FePt<sub>2</sub>Ni<sub>4</sub> (R-3m, No. 166)
functional: GGA-PBE
enthalpy of formation: 0.0 eV/atom

PbSe, ultrathin sheet, in-plane ε<sub>xx</sub> = ε<sub>yy</sub> = +1%
functional: DFT-LDA
remark: without LO-TO splitting
highest phonon wavenumber at q = 0 (without LO–TO splitting): 180 cm-1

Ga<sub>2</sub>SbP<sub>2</sub>As (Imm2, No. 44)
functional: PBE+D3(BJ)
N(E) within ~0.2 eV of E<sub>F</sub>: 0.140 states/eV per atom

Ag2Cu3PdSn2 (Pm)
functional: GGA-PBE
N(E) within ~0.2 eV of E<sub>F</sub>: 0.302 states/eV per atom

Fe5Co2Pt2Ni (P4/mmm)
functional: GGA-PBEsol
net spin moment: 1.8 μ_B/atom

Ti2BiAlO6 (P4/mmm), at 2.5 GPa
functional: r²SCAN
(V − V<sub>0</sub>)/V<sub>0</sub>: -1.280 %

Mo4AlSe8 (F-43m), started as Imm2
functional: GGA-PBE
remark: doubtful: the cell's symmetry or starting geometry may have kept it from a lower structure
mass per unit volume: 6.376 g/cc
average nearest-neighbor distance: 2.455 Å
lattice constant a: 10.28 Å
minimum Mo–neighbor distance d<sub>min</sub>: 2.475 Å

MgZnTe<sub>2</sub> (P3m1, No. 156)
functional: PET-OMat-S+D3(BJ) (machine-learned potential)
enthalpy of formation: -0.6 eV/atom

S (P3<sub>1</sub>21, No. 152), (0001) biaxial strain, ε = +2.25%
functional: PBE+D3(BJ)
computed minimum direct band gap: 2.313 eV

CuAlTe<sub>2</sub>, ultrathin sheet, uniaxial strain of +6% in the sheet plane, transverse to the shortest primitive vector, no Poisson relaxation
functional: GGA-PBEsol
directionally averaged hole effective mass (harmonic mean): 0.374 m₀
E(ε) − E(0): 23.92 meV atom⁻¹
uniaxial stress as force per unit width (positive for tension): 2.968 N/m

MgZnPI (P3m1, No. 156)
functional: DFT-LDA
frequency of the lowest Γ-point optical mode (negative values denote imaginary frequencies): 36.48 cm-1

TaNbMo<sub>2</sub>As<sub>4</sub> (Pm, No. 6)
functional: GGA-PBE
cell volume per atom: 17 Å³/atom

Sn<sub>3</sub>SSe<sub>5</sub> (P3m1, No. 156)
functional: rev-vdW-DF2
cell volume per atom: 26 Å³/atom

Mo<sub>2</sub>SeTe<sub>3</sub> (P-6m2, No. 187), -3% (0001) biaxial strain, out-of-plane dimension fixed
functional: r²SCAN
computed band gap E<sub>g</sub>: 0.2 eV

WSO<sub>6</sub> (P4mm, No. 99)
functional: GGA-PBE
remark: doubtful
electron effective mass: 0.57 m₀

TlInP2 (R3m)
functional: MACE-MPA-0 (machine-learned potential)
C<sub>44</sub>: 17.99 GPa
Hill-averaged Poisson ratio: 0.353
polycrystalline longitudinal elastic wave velocity v<sub>l</sub>: 3.965 km s⁻¹
transverse acoustic velocity v<sub>T</sub> in polycrystalline form: 1.892 km s⁻¹
θ<sub>D</sub>^el: 210.5 K

WNbCSi (R3m), +1.2% biaxial strain in the (0001) plane
functional: GGA-PBEsol
N(E) within ~0.2 eV of E<sub>F</sub>: 0.771 states/eV per atom
Fermi velocity averaged over the Fermi surface: 3.935 10⁵ m/s
E(ε) − E(0): 2.250 meV atom⁻¹
average in-plane stress (tensile positive): 2.271 GPa

CoAgCu (P3m1)
functional: EAM (force field)
cell volume per atom: 14 Å³/atom

NbW2Mo (Cmm2), -2% biaxial strain in the (010) plane
functional: MS2
N(E) within ~0.2 eV of E<sub>F</sub>: 0.410 states/eV per atom
Fermi velocity averaged over the Fermi surface: 7.650 10⁵ m/s

rock-salt RbF (Fm-3m, No. 225)
functional: GGA-PBE
cell volume per atom: 24 Å³/atom
experimental value: volume 22.43 Å³/atom (diffraction)

PbCd2SeTe2 (Imm2)
functional: r²SCAN
electron effective mass: 0.35 m₀

W3MoSe8 (Imm2)
functional: rVV10
directionally averaged hole effective mass (harmonic mean): 0.930 m₀

GeAl2SnO6 (R3)
functional: GGA-PBEsol
remark: doubtful: it includes the strain energy of another functional's geometry
enthalpy of formation: -2.2 eV/atom

Ca<sub>2</sub>AsVO<sub>6</sub> (I4/m, No. 87)
functional: GGA-PBEsol
remark: doubtful: the run may have ended in a false, metastable or unconverged electronic or spin state
net spin moment: 0.2 μ_B/atom

TaNb<sub>3</sub>P<sub>4</sub> (Cc, No. 9), Cc site ordering, fraction of unlike pairs = 50%
functional: r²SCAN
energy relative to the ordered C2 structure: 0.171 meV atom⁻¹

MoTe2, sheet, +1.6% uniaxial strain in its plane, at right angles to a shortest lattice vector
functional: Stillinger-Weber (force field)
remark: without LO-TO splitting
highest phonon wavenumber at q = 0 (without LO–TO splitting): 331 cm-1

Sb<sub>2</sub>Se<sub>3</sub> (Pnma, No. 62), +3% [010] uniaxial strain
functional: PBE+D3(BJ)
longest Se–neighbour distance in the first coordination sphere: 2.808 Å
mean transverse strain ε<sub>trans</sub>: -1.018 %

K<sub>3</sub>B<sub>2</sub>Nb<sub>3</sub>O<sub>12</sub> (P31m, No. 157), +2.4% (0001) biaxial strain, out-of-plane dimension fixed
functional: GGA-PBEsol
average in-plane stress (tensile positive): 8.874 GPa

Ti<sub>2</sub>N<sub>2</sub>O (Cmc2<sub>1</sub>, No. 36)
functional: GGA-PBEsol
cell volume per atom: 16 Å³/atom

PbTi2SnSe6 (P4/mmm)
functional: LDA (VWN)
remark: doubtful
N(E) within ~0.2 eV of E<sub>F</sub>: 0.496 states/eV per atom

delafossite CuAlO<sub>2</sub> (R-3m, No. 166)
functional: GGA-PBEsol
computed band gap E<sub>g</sub>: 1.9 eV

FeCo<sub>3</sub>Ni (Cm, No. 8), (001) biaxial strain, ε = -2.25%
functional: GGA-PBEsol
N(E) within ~0.2 eV of E<sub>F</sub>: 1.037 states/eV per atom
spin polarization around the Fermi energy: -58.87 %
maximum spin magnetic moment on a single atom: 2.437 Bohr magnetons
average in-plane stress (tensile positive): -8.708 GPa